Calculated properties

Crystal & Symmetry & System & Theory & Remark & Result & experiment \\
\hline
HfNBr & - & neutral nitrogen vacancy in a sheet, 24-atom cell & PW91 & - & computed largest energy gap near the Fermi level 1.387 eV; computed HOMO-LUMO energy gap ΔE$_{HL}$ 0.000 eV & - \\
rutile TiO$_2$ & P4$_2$/mnm, No. 136 & palladium incorporated on the titanium sublattice, 25% Pd & r2SCAN0 & - & computed largest energy gap near the Fermi level 2.816 eV; computed HOMO-LUMO energy gap ΔE$_{HL}$ 2.816 eV & undoped TiO2 (rutile, P42/mnm): band gap 3.0 eV \\
ordered Cd$_{0.5}$Zn$_{0.5}$S & P3m1, No. 156 & iodine incorporated on the sulfur sublattice (next to 1 Cd and 3 Zn), 25% I & DFT-LDA & - & computed largest energy gap near the Fermi level 0.855 eV; computed HOMO-LUMO energy gap ΔE$_{HL}$ 0.000 eV & - \\
SnZnSc$_2$O$_6$ & R3, No. 146 & nitrogen incorporated on the oxygen sublattice (site 2 of 2), 16.7% N & HSE03 & doubtful & computed largest energy gap near the Fermi level 1.893 eV & - \\
cubic ZrBaO$_3$ & Pm$\bar{3}$m, No. 221 & - & HSE06 hybrid DFT & - & computed largest energy gap near the Fermi level 4.482 eV; computed HOMO-LUMO energy gap ΔE$_{HL}$ 4.482 eV & band gap 5.0 eV (perovskite, powder, optical spectroscopy) \\
HfGe$_2$Si$_3$N$_8$ & C2, No. 5 & neutral silicon vacancy (site 1 of 2), 28-atom cell & GGA-PBEsol & - & computed largest energy gap near the Fermi level 1.066 eV; computed HOMO-LUMO energy gap ΔE$_{HL}$ 0.764 eV & - \\
ordered Ga$_{0.5}$Al$_{0.5}$Sb$_{0.25}$P$_{0.25}$As$_{0.5}$ & Fmm2, No. 42 & neutral gallium vacancy, 32-atom cell & GGA-PBEsol & doubtful & computed largest energy gap near the Fermi level 0.614 eV & - \\
AgBiMo2O8 & I-4 & Na substituting for Ag, 1 in 4 & r2SCAN meta-GGA & - & computed largest energy gap near the Fermi level 2.305 eV; computed HOMO-LUMO energy gap ΔE$_{HL}$ 2.305 eV & - \\
ScInN2 & Pmm2 & neutral Sc-on-In antisite (site 1 of 3), 24-atom cell & HSE06 hybrid DFT & - & computed largest energy gap near the Fermi level 2.437 eV; computed HOMO-LUMO energy gap ΔE$_{HL}$ 2.437 eV & - \\
Ga5AlPAs5 & P3m1 & Te substituting for As (site 4 of 5), 20% Te & HSE06 hybrid DFT & - & computed largest energy gap near the Fermi level 0.569 eV; computed HOMO-LUMO energy gap ΔE$_{HL}$ 0.000 eV & - \\
GaAl2Sb3 & P3m1 & Sn substituting for Sb (next to 1 Al and 3 Ga), 1 in 12 & revTPSS & - & computed largest energy gap near the Fermi level 0.602 eV; computed HOMO-LUMO energy gap ΔE$_{HL}$ 0.000 eV & - \\
Ga4AlSb5 & Cm & - & r2SCAN meta-GGA & - & computed largest energy gap near the Fermi level 0.270 eV; computed HOMO-LUMO energy gap ΔE$_{HL}$ 0.270 eV & Al0.2Ga0.8Sb (alloy, F-43m): band gap 0.94 eV (300 K, cast ingot, p-type 8.6e17 to 2.8e18 cm-3, optical) \\
ordered ScIn$_{0.5}$Ga$_{0.5}$O$_3$ & Cm, No. 8 & - & r2SCAN+D3(BJ) & doubtful: this method may have relaxed the cell to another structure than the given one & computed largest energy gap near the Fermi level 4.151 eV; computed HOMO-LUMO energy gap ΔE$_{HL}$ 4.151 eV & - \\
ordered Cd$_{0.5}$Zn$_{0.5}$Se$_{0.5}$Te$_{0.5}$ & Pmm2, No. 25 & arsenic incorporated on the selenium sublattice, 1 in 8 & HSE06 hybrid DFT & - & computed largest energy gap near the Fermi level 1.014 eV; computed HOMO-LUMO energy gap ΔE$_{HL}$ 0.098 eV; max. atomic spin moment m$_s$ 0.064 μ_B & - \\
ordered ScGa$_{0.5}$Al$_{0.5}$S$_3$ & R3, No. 146 & neutral gallium on the scandium site (site 1 of 2), 30-atom cell & HSE06 hybrid DFT & - & computed largest energy gap near the Fermi level 2.277 eV; computed HOMO-LUMO energy gap ΔE$_{HL}$ 2.277 eV & - \\
Al$_2$Se$_3$ & R3, No. 146 & neutral selenium vacancy (site 3 of 4), 40-atom cell & PBE0@PBE & doubtful & computed largest energy gap near the Fermi level 2.316 eV & undoped Al2Se3 (α): band gap 3.1 eV \\
ordered Cd$_{0.5}$Hg$_{0.5}$Se & P3m1, No. 156 & neutral mercury on the cadmium site, 36-atom cell & r2SCAN0 & - & computed largest energy gap near the Fermi level 1.456 eV; computed HOMO-LUMO energy gap ΔE$_{HL}$ 1.456 eV & - \\
rock-salt ZnO & - & lithium incorporated on the zinc sublattice, 1 in 16 & GGA-PBEsol & - & computed largest energy gap near the Fermi level 1.081 eV; computed HOMO-LUMO energy gap ΔE$_{HL}$ 0.000 eV & undoped ZnO (wurtzite, P63mc): band gap 3.2 eV \\
MgC$_2$ & I4/mmm, No. 139 & boron incorporated on the carbon sublattice, 1 in 16 & HSE06@PBE & - & computed largest energy gap near the Fermi level 1.253 eV; computed HOMO-LUMO energy gap ΔE$_{HL}$ 1.253 eV; total spin moment per cell 1 μ_B; max. atomic spin moment m$_s$ 0.127 μ_B & - \\
pyrargyrite (Ag$_3$SbS$_3$) & R3c, No. 161 & tin incorporated on the antimony sublattice, 1 in 6 & HSE06+D3(BJ) & - & computed largest energy gap near the Fermi level 1.301 eV; computed HOMO-LUMO energy gap ΔE$_{HL}$ 0.000 eV; max. atomic spin moment m$_s$ 0.043 μ_B & undoped Ag3SbS3 (pyrargyrite, R3c): band gap 1.8 eV \\
ordered Mg$_2$Ge$_{0.5}$Si$_{0.5}$O$_4$ & P3m1, No. 156 & silver incorporated on the magnesium sublattice (site 2 of 2), 25% Ag & r2SCAN meta-GGA & - & computed largest energy gap near the Fermi level 2.653 eV; computed HOMO-LUMO energy gap ΔE$_{HL}$ 0.000 eV & - \\
TiSiC$_2$ & P3m1, No. 156 & - & HSE06+D3(BJ) & - & computed largest energy gap near the Fermi level 1.893 eV; computed HOMO-LUMO energy gap ΔE$_{HL}$ 1.893 eV & - \\
BAlN$_2$ & P$\bar{4}$m2, No. 115 & under -1% of biaxial strain in the (001) plane (on the ordered crystal's own axes) & GGA-PBEsol & - & computed largest energy gap near the Fermi level 2.998 eV; computed HOMO-LUMO energy gap ΔE$_{HL}$ 2.998 eV & - \\
Li$_4$PH & C2/c, No. 15 & carbon incorporated on the phosphorus sublattice, 1 in 4 & SCAN & doubtful & computed largest energy gap near the Fermi level 0.635 eV & - \\
Na2SiO3 & Cmc21 & - & GGA-PBEsol & - & computed largest energy gap near the Fermi level 3.888 eV; computed HOMO-LUMO energy gap ΔE$_{HL}$ 3.888 eV & - \\
CSiO$_4$ & I4$_1$md, No. 109 & gallium incorporated on the carbon sublattice, 12.5% Ga & HSE06@PBE & - & computed largest energy gap near the Fermi level 4.087 eV; computed HOMO-LUMO energy gap ΔE$_{HL}$ 0.734 eV; total spin moment per cell 1 μ_B; max. atomic spin moment m$_s$ 0.252 μ_B & - \\
Al$_5$GaSb$_6$ & Pm, No. 6 & tin incorporated on the aluminum sublattice (site 2 of 5), 1 in 10 & WC & - & computed largest energy gap near the Fermi level 0.278 eV; computed HOMO-LUMO energy gap ΔE$_{HL}$ 0.000 eV & - \\
stishovite (SiO$_2$) & P4$_2$/mnm, No. 136 & neutral silicon vacancy, under +1.5% of biaxial strain in the (001) plane, 24-atom cell & vdW-DF-cx & doubtful: the moment doesn't fit the electron count, so bands are partly filled on this k-mesh & computed largest energy gap near the Fermi level 5.178 eV; computed HOMO-LUMO energy gap ΔE$_{HL}$ 0.000 eV & undoped SiO2 (P42/mnm): optical gap 8.75 eV (single crystal, 290 K, optical absorption threshold) \\
GeSi2N4 & Cc & B substituting for Si (site 2 of 2), 1 in 8 & GGA-PBEsol & - & computed largest energy gap near the Fermi level 3.346 eV; computed HOMO-LUMO energy gap ΔE$_{HL}$ 0.000 eV & - \\
Ta$_2$HfMgO$_8$ & P2, No. 3 & - & HSEsol & - & computed largest energy gap near the Fermi level 5.353 eV; computed HOMO-LUMO energy gap ΔE$_{HL}$ 5.353 eV & - \\
Sn$_3$HfS$_8$ & R$\bar{3}$m, No. 166 & bismuth incorporated on the sulfur sublattice (next to 3 Sn), 1 in 32 & HSE06 hybrid DFT & - & computed largest energy gap near the Fermi level 0.410 eV; computed HOMO-LUMO energy gap ΔE$_{HL}$ 0.000 eV; max. atomic spin moment m$_s$ 0.084 μ_B & - \\
SnSi4C5 & I-4m2 & Bi substituting for Sn, 1 in 5 & GGA-PBE & - & computed largest energy gap near the Fermi level 1.129 eV; computed HOMO-LUMO energy gap ΔE$_{HL}$ 0.000 eV & - \\